First-principles data

Cr1 N1 (I4/m, no. 87) by r²SCAN → E_f -0.48 eV/atom; vs experiment: Cr1 N1 (Fm-3m): formation enthalpy -0.608 eV/atom (298 K, Kubaschewski thermochemical tables)
Ce1 F6 Pd1 (P3̄1c, no. 163) by r²SCAN → theoretical band-gap energy 1.23 eV